CaZn2O3 (space group P3m1, no. 156) by PBEsol => cell volume per atom 13.5 Å³/atom
FeNi4In5 (space group P4/mmm) by PBEsol (remark: doubtful) => net magnetization 0.21 μ_B/atom
PtCo2Pd (space group P3m1) by PBEsol => density of states N(E) averaged over approximately EF ± 0.2 eV 0.869 states/eV per atom, average Fermi velocity 3.834 10⁵ m/s, spin polarisation near the Fermi level -53.55 %, largest on-site spin moment 1.820 Bohr magnetons, orbital magnetic moment of the most magnetic element 0.094 Bohr magnetons, G_VRH 95.92 GPa
CaPt6B2 (space group P6/mmm, no. 191), at a pressure of 3 GPa by rMS-RPBEl => cell volume per atom 16.0 Å³/atom
RbKH2S2O6 (space group P1, no. 1), +1.5% uniaxial deformation along [001] by mBEEF => calculated band gap 5.56 eV
Co2PtNi2Al3 (space group Pmm2, no. 25) by MACE-MPA-0 (machine-learned potential) (remark: without LO-TO splitting) => highest phonon wavenumber at q = 0 (without LO–TO splitting) 339 cm-1
α-MoB, -4.5% uniaxial deformation along [001] by r²SCAN => cell volume per atom 10.1 Å³/atom [measured: unstrained MoB (I41/amd): volume = 10.23 Å³/atom (diffraction)]
CaIn2S4 (space group R3m) by LDA => harmonic mean of the directional hole effective masses 1.494 mₑ
Co2Al (space group P63/mmc, no. 194) by r²SCAN => cell volume per atom 11.7 Å³/atom
Gd3SnS (space group Pm-3m, no. 221) by PBEsol => enthalpy of formation -1.03 eV/atom
Ru2Co3Pd2 (space group C2/m) by MACE-MPA-0 (machine-learned potential) => cell volume per atom 13.2 Å³/atom
rutile MgF2 (space group P42/mnm, no. 136), (001) in-plane biaxial strain of -2% by PBEsol (remark: without LO-TO splitting) => highest phonon wavenumber at q = 0 (without LO–TO splitting) 534 cm-1 [measured: unstrained MgF2 (rutile, P42/mnm): highest zone-centre phonon = 511.2 cm⁻¹ (single crystal, 300 K, Raman spectroscopy)]
MnFe3Pd (space group I4mm) by PBEsol => net magnetization 2.19 μ_B/atom
InAl3Sb2As2 (space group R3m), -2.25% biaxial strain in the (0001) plane by r²SCAN => cell volume per atom 26.5 Å³/atom
TiIrCo4 (space group F-43m) by PET-OMat-S (machine-learned potential) => bulk elastic modulus 202 GPa
RbIBr6 (space group P-1, no. 2) by r²SCAN => mass per unit volume 3.701 g/cm³, mean nearest-neighbor separation 2.719 Å, a-axis length 5.503 Å, lattice parameter b 7.341 Å, lattice constant c 8.396 Å, ⟨d⟩ from the Rb site to its 6 NNs 3.593 Å
Ca4TiN4 (space group P-1, no. 2), -2% uniaxial deformation along [001] by PBEsol => harmonic mean of the directional hole effective masses 1.356 mₑ, E_strained − E_unstrained 1.605 meV/atom, uniaxial stress σ (positive in tension) -1.521 GPa
Pt4CuAl5 (space group P4/mmm, no. 123) by MGGAC (remark: doubtful) => 589 nm reflectivity 57.38 %, index of refraction at 589 nm 1.946, imaginary part of the refractive index at 589 nm 3.096
Ir3Pt9Al4 (space group Amm2) by PBEsol => cell volume per atom 14.4 Å³/atom
Ga2Al3N5 (space group Imm2, no. 44), sheared by +6.75% between the [001] and [100] axes by AM05 => harmonic mean of the directional hole effective masses 0.633 mₑ
C18H12N2S2 (space group C2, no. 5) by PBEsol+D3 => calculated band gap 2.95 eV
H2CdF4 (space group C2/m, no. 12) by HSE06+D3(BJ) => calculated band gap 6.54 eV
Ni2Ge (space group P63/mmc, no. 194) by MS2 (remark: doubtful: it includes the strain energy of another functional's geometry) => enthalpy of formation -0.31 eV/atom [measured: Ni2Ge (Pnma): formation enthalpy = -110.1 kJ/mol]
MoMn3Te8 (space group R-3m, no. 166) by r2SCAN+rVV10 => net magnetization 0.95 μ_B/atom